Calculations on a neutral Ni monovacancy in Al2Ni in I4/mmm, no. 139 (Ni-rich limit, 27-atom supercell) with GGA-PBE (remark: doubtful: it includes the strain energy of another functional's geometry) yield a formation energy E_f of 1.76 eV.
Calculations on In4Se3S in Pm, no. 6 with r²SCAN+D3(BJ) yield a mean interlayer distance of 8.376 Å.
Calculations on the (10-10) face of hexagonal close-packed yttrium (15.6 Å thick layer) with GGA-PBE (remark: doubtful: it includes the strain energy of another functional's geometry) yield an E_surf of 0.99 J/m^2.
Experiment gives TiO2 (P42/mnm) an ionisation energy of 7.36 eV (single crystal, (001) face, photoelectron spectroscopy). Calculations on the (001) face of TiO2 (titania) in Pnma, no. 62 (9.0 Å thick layer) with WC yield a valence band maximum below the vacuum level of 6.44 eV.